{"formula": "YHSe2", "case": "neutral Y vacancy in a sheet, 32-atom cell", "xc": "LDA", "remark": "doubtful", "ionization potential (IP) [eV]": 5.27}
{"formula": "FeHfF6", "sg": "Fm-3m", "case": "In substituting for Hf, 1 in 4", "xc": "r²SCAN", "remark": "doubtful: two programs disagree under PBEsol", "energy of substitution [eV]": 4.59}
{"formula": "FeCo5Ni2 intermetallic", "sg": "I4/mmm, No. 139", "case": "(100) facet, 3.5 Å thick", "xc": "PBEsol", "work function [eV]": 4.73}
{"formula": "ZrFe4Al8 intermetallic", "sg": "C2/m, No. 12", "xc": "PBEsol", "remark": "doubtful: it relaxed to a cell whose proportions differ from the given one's by over 8%", "DOS within ~0.4 eV of EF [states/eV per atom]": 0.550, "spin polarization near EF [%]": -18.03, "largest local spin magnetic moment μ_spin [μ_B]": 1.301}
{"formula": "O8P2W", "sg": "P-3m1, No. 164", "case": "free-standing 2D crystal, 2-layer stack", "xc": "r²SCAN", "E_vac − E_CBM [eV]": 8.14}
{"formula": "Fe2PdNi", "sg": "I4/mmm", "case": "(100) surface, 9.0 Å film", "xc": "PBEsol", "work function [eV]": 4.68}
{"formula": "BeTlBr3", "sg": "C2/m", "case": "(001) surface, 5.4 Å film", "xc": "PET-MAD-S 1.6 (machine-learned potential)", "surface energy σ [J m-2]": 0.05}
{"formula": "BF3Na2O4S", "sg": "P-1, No. 2", "case": "N_O (site 2 of 4), N doping level: 4.17%", "xc": "WC", "total spin moment ms of the cell [μ_B]": 1, "largest local spin magnetic moment μ_spin [μ_B]": 0.770}
{"formula": "Sc3RhCo2 intermetallic", "sg": "P4/mmm, No. 123", "case": "(101) facet, 11.8 Å thick", "xc": "PBEsol", "spin polarization near EF [%]": 20.14, "largest local spin magnetic moment μ_spin [μ_B]": 0.701}
{"formula": "rutile tin dioxide(101) surface", "case": "13.3 Å thick", "xc": "r²SCAN+SOC", "E_vac − E_CBM [eV]": 6.14, "lab value": "SnO2 (P42/mnm): electron affinity = 4.3 eV"}
{"formula": "hafnium nickel germanide (HfNiGe2)", "sg": "P4/nmm, No. 129", "case": "(100) facet, 7.6 Å thick", "xc": "PBEsol", "work function [eV]": 4.28}
{"formula": "CaPt2In intermetallic", "sg": "P6_3/mmc, No. 194", "case": "(10-10) facet, 11.8 Å thick", "xc": "mBEEF", "remark": "doubtful: it includes the strain energy of another functional's geometry", "surface energy σ [J m-2]": 1.22}
{"formula": "Pd3AuBi2Sb6", "sg": "R-3", "xc": "r²SCAN", "ΔHf [eV/atom]": -0.23}
{"formula": "palladium nickel germanide (PdNiGe2)", "sg": "P2_1/m, No. 11", "case": "(010) facet, 3.5 Å thick", "xc": "HSE06", "remark": "doubtful: it includes the strain energy of another functional's geometry", "surface energy σ [J m-2]": 1.24}
{"formula": "ordered Hg0.8Zn0.2S", "sg": "I-4m2, No. 119", "xc": "HSE06", "computed direct gap Eg,dir [eV]": 0.820}
{"formula": "ordered In0.5Ga0.5Se", "sg": "Pmm2, No. 25", "xc": "LDA", "electron band mass [m₀]": 0.08}
{"formula": "barium tungsten oxide (BaW2O6)", "sg": "C2/m, No. 12", "case": "K_Ba, site fraction 1/4", "xc": "r²SCAN", "energy of substitution [eV]": 3.28}
{"formula": "stannite Cu2GeHgS4", "sg": "I-42m, No. 121", "case": "As_Hg, site fraction 1/4", "xc": "LDA", "remark": "doubtful", "total spin moment ms of the cell [μ_B]": 0.004, "largest local spin magnetic moment μ_spin [μ_B]": 0.001}
{"formula": "molybdenum zinc oxide (Mo2ZnO4)", "sg": "P-1, No. 2", "xc": "r²SCAN", "length of lattice vector a [Å]": 2.747, "unit cell dimension b [Å]": 7.638, "unit cell dimension c [Å]": 7.722}
{"formula": "AgCNO", "sg": "Cmcm, No. 63", "xc": "HSE06+D3(BJ)", "computed largest energy gap near the Fermi level [eV]": 3.335, "computed energy of the lowest unoccupied state relative to the highest occupied state [eV]": 3.335, "lab value": "optical gap = 4.0 eV (optical)"}
{"formula": "YScPt2Ag2", "sg": "Pm", "xc": "BEEF-vdW", "computed E_gap [eV]": 0.00}
{"formula": "TaRu5 intermetallic", "sg": "C2/c, No. 15", "case": "neutral Ta_Ru (next to 10 Ru and 2 Ta), cell size N_atoms = 36", "xc": "WC", "DOS within ~0.4 eV of EF [states/eV per atom]": 0.988}
{"formula": "magnesium zirconium nitride (MgZrN2)", "case": "thin film exposing the (001) face, film thickness ca. 11 Å, Miller–Bravais indices {11-20} in the hexagonal parent, Ca substitution at the outermost Mg positions", "xc": "HSEsol", "computed E_gap [eV]": 2.16}
{"formula": "Ta11W intermetallic", "sg": "Cmmm, No. 65", "xc": "EAM (force field)", "remark": "without LO-TO splitting", "maximum zone-center phonon frequency (no LO-TO splitting) [1/cm]": 166}
{"formula": "V2WCr3", "sg": "Cmmm", "case": "(100) surface, 6.2 Å film", "xc": "PBEsol", "DOS within ~0.2 eV of EF [states/eV per atom]": 1.333}
{"formula": "Mg2Sc2Pd intermetallic", "sg": "I4/mmm, No. 139", "xc": "PBEsol", "mean atomic volume [Å^3/atom]": 20.7}
{"formula": "ordered AlP0.5Sb0.5(110) surface", "sg": "I-42d, No. 122", "case": "8.2 Å thick", "xc": "LDA", "E_vac − E_CBM [eV]": 4.49}
{"formula": "FeCo3Pd2 intermetallic", "sg": "P-3m1, No. 164", "xc": "EAM (force field)", "bulk elastic modulus [GPa]": 173}
{"formula": "Ba3SiO5", "sg": "I4/mcm", "case": "Na substituting for Si, 1 in 4", "xc": "B3PW91", "remark": "doubtful: the moment doesn't fit the electron count, so bands are partly filled on this k-mesh", "computed largest energy gap near the Fermi level [eV]": 3.394, "computed energy of the lowest unoccupied state relative to the highest occupied state [eV]": 0.000, "total spin moment ms of the cell [μ_B]": 2.5, "largest local spin magnetic moment μ_spin [μ_B]": 0.468}
{"formula": "lithium magnesium titanium oxide (Li2MgTiO4)", "sg": "I-4m2, No. 119", "case": "neutral Ti_Mg, vs. pure elements, 40 atoms/cell", "xc": "r²SCAN+D3(BJ)", "E_f [eV]": -0.42}
{"formula": "Mn6Ga5Al intermetallic", "sg": "Cmmm, No. 65", "xc": "r²SCAN", "net magnetic moment μ [Bohr magnetons per atom]": 1.42}
{"formula": "hafnium zinc carbide (Hf2ZnC)", "sg": "R-3m, No. 166", "xc": "r²SCAN-L", "DOS within ~0.4 eV of EF [states/eV per atom]": 0.410}